Computed values

vdW-DF2 predicts that bromine-site chlorine in vacancy-ordered double perovskite Cs2TeBr6 (Fm-3m, no. 225) (1 out of 24) has a calculated widest gap near the Fermi level of 1.813 eV and a calculated gap between filled and empty levels of 1.813 eV. Measurements on undoped Cs2TeBr6 (Fm-3m) find an optical gap of 1.9 eV (powder, absorption edge).